{"compound": "GaAl3N4", "space_group": "P3m1", "method": "PBEsol", "volume per atom [Å3/atom]": 11}
{"compound": "BaSrZr2O6", "space_group": "P4/mmm", "system": "+2% biaxial strain in the (001) plane", "method": "rigid-ion Morse (force field)", "volume per atom [Å3/atom]": 15}
{"compound": "ordered In0.5Ga0.5As", "space_group": "P3m1", "method": "PET-OMat-S (machine-learned potential)", "volume per atom [Å3/atom]": 27}
{"compound": "Bi2RuFeO6", "space_group": "R3", "system": "+3.6% uniaxial strain along [0001]", "method": "PBEsol", "volume per atom [Å3/atom]": 12}
{"compound": "WPCl", "space_group": "P-6m2", "method": "rev-vdW-DF2", "volume per atom [Å3/atom]": 17}
{"compound": "Ir (iridium)", "method": "SCAN", "volume per atom [Å3/atom]": 14, "measured": "volume 14.15 Å³/atom (diffraction)"}
{"compound": "ordered Hf0.5Zr0.5Se1.5Te0.5", "space_group": "P3m1", "system": "+0.5% biaxial strain in the (0001) plane", "method": "r²SCAN+D3(BJ)", "volume per atom [Å3/atom]": 27}
{"compound": "In6P2As3Sb", "space_group": "P3m1", "method": "r2SCAN", "volume per atom [Å3/atom]": 23}
{"compound": "Mo2PtCo", "space_group": "P3m1", "method": "PBEsol", "volume per atom [Å3/atom]": 14}
{"compound": "MgSnPbBr6", "space_group": "P312", "system": "at 8 GPa", "method": "LDA", "volume per atom [Å3/atom]": 26}
{"compound": "MgS (magnesium monosulfide)", "space_group": "P63mc", "method": "r2SCAN", "volume per atom [Å3/atom]": 23, "measured": "MgS (Fm-3m): volume 17.61 Å³/atom (diffraction)"}
{"compound": "Pb3PSb", "space_group": "P2", "system": "Pmm2 order", "method": "PBEsol", "volume per atom [Å3/atom]": 34}
{"compound": "ordered Ga0.8Al0.2As0.2P0.2Sb0.6", "space_group": "Cm", "system": "+3% uniaxial strain along [001]", "method": "PBE", "volume per atom [Å3/atom]": 27}
{"compound": "β-brass (CuZn)", "method": "PBE", "volume per atom [Å3/atom]": 13, "measured": "volume 12.77 Å³/atom (diffraction)"}
{"compound": "antiperovskite Co3SnC", "system": "spins ferromagnetic", "method": "PBEsol", "volume per atom [Å3/atom]": 11}
{"compound": "InNa7O4", "space_group": "Cmmm", "method": "MACE-MPA-0 (machine-learned potential)", "volume per atom [Å3/atom]": 18}
{"compound": "face-centered cubic cobalt metal", "system": "+1.5% uniaxial strain along [111]", "method": "MEAM (force field)", "volume per atom [Å3/atom]": 11, "measured": "unstrained Co (Fm-3m): volume 11.13 Å³/atom (diffraction)"}
{"compound": "Janus SnSSe", "space_group": "P3m1", "method": "LDA", "volume per atom [Å3/atom]": 23}
{"compound": "MnCoPtNi", "space_group": "Pmmm", "system": "+3% biaxial strain in the (001) plane", "method": "PET-OMat-S (machine-learned potential)", "volume per atom [Å3/atom]": 13}
{"compound": "Ba2PbSn3O9", "space_group": "P4/mmm", "system": "at 2.5 GPa", "method": "r2SCAN", "volume per atom [Å3/atom]": 14}
{"compound": "ordered Ge0.875Si0.125", "space_group": "C2/m", "method": "LDA", "volume per atom [Å3/atom]": 22}
{"compound": "Al2AsBi", "space_group": "P3m1", "method": "PBE", "volume per atom [Å3/atom]": 28}
{"compound": "In6AlSb7", "space_group": "R3", "method": "SevenNet-l3i5 (machine-learned potential)", "volume per atom [Å3/atom]": 36}
{"compound": "Cu2NiAl", "space_group": "F-43m", "method": "PBE", "volume per atom [Å3/atom]": 12}